Within r2SCAN, the (100) surface of VIr8Ni2 (C2/m, No. 12) (13.0 Å slab) is found to have a γ_surf of 2.76 J m-2.

Within HSE06+D3(BJ), the point defect Zn_S (site 2 of 3) in HfS3 (hafnium trisulfide) (P21/m, No. 11) (substituted fraction x = 1/24) is found to have a calculated largest spacing between adjacent energy levels near the Fermi level of 0.760 eV and a calculated gap between the highest occupied and lowest unoccupied levels of 0.707 eV. Experimentally, undoped HfS3 (monoclinic P2_1/m, P21/m) has a band gap of 2.45 eV (single crystal, UV-VIS absorption).

Sr2Au3Ga (Pmm2, No. 25) was studied in r2SCAN, where its DOS near EF (about ±0.4 eV) equals 0.494 states/eV per atom.

Within SOGGA, the neutral point defect As_i in AuAsTe (Pnma, No. 62) (relative to the pure elements, supercell of 24 atoms) (remark: doubtful: it includes the strain energy of another functional's geometry) is found to have a formation energy E_f of 0.69 eV.

Within PBEsol, SnPb2Ge2Si (Cm, No. 8) is found to have a ΔHf of 0.22 eV per atom.

Within r2SCAN, Mn2Fe2Pd3Ni (F222, No. 22) is found to have a net magnetization of 2.05 μB/atom.

Within r²SCAN+D3(BJ), an atomically thin sheet of Hf2PtSe3Te3 (Cm, No. 8) (1L nanosheet) (remark: doubtful: the cells may differ in a second way, such as a distortion that only some of them made, so their differences needn't come from the stated change) is found to have an E_vac − E_VBM of 5.04 eV.

The (110) surface of Heusler MnFe2Al (7.9 Å slab) was studied in r²SCAN+rVV10 (remark: not the ground state), where its DOS near EF (about ±0.2 eV) equals 0.801 states/eV per atom, its electron spin polarization in an energy window around EF equals -37.41 % and its highest spin moment of any atom equals 3.105 μB.

Within RS-DDH+SOC, ScSbSe2S (Pm, No. 6) is found to have a calculated band gap of 1.21 eV.

Within PBEsol, the point defect Mn_Ta (8-fold site) in Ta3Ru4Al (R-3m, No. 166) (substituted fraction x = 1/12) is found to have a DOS near EF (about ±0.4 eV) of 0.649 states/eV per atom and a highest spin moment of any atom of 3.667 μB.

Within PBEsol, the (110) surface of TiSnS2Se2 (Imm2) (10.2 Å film) is found to have an E_vac − E_VBM of 5.83 eV.

Within r2SCAN, Ag4TeSe5 (I4/m, No. 87) is found to have a ΔHf of -0.08 eV per atom.

The (100) surface of Rh3Pt (I4/mmm) (9.5 Å film) was studied in BEEF-vdW, where its DOS near EF (about ±0.2 eV) equals 1.827 states/eV per atom.

CrAg3S4 (I-42m, No. 121) was studied in PBEsol+DMFT, where its highest long-lived on-site d-electron moment in the paramagnetic (PM) phase equals 1.094 μB and its largest instantaneous d-shell moment m_inst equals 2.181 μB.

The point defect Mo_Ta in TaSi2 (tantalum disilicide) (P3212, No. 153) (substituted fraction x = 1/9) was studied in SCAN+rVV10 (remark: doubtful: it includes the strain energy of another functional's geometry), where its ΔE_sub equals 0.09 eV.

Within HSE06, Ga substituting for Pt (site 2 of 3) in Sr2Pt4NiGe3 (P-4m2) (12.5% Ga) is found to have a DOS near EF (about ±0.4 eV) of 0.487 states/eV per atom.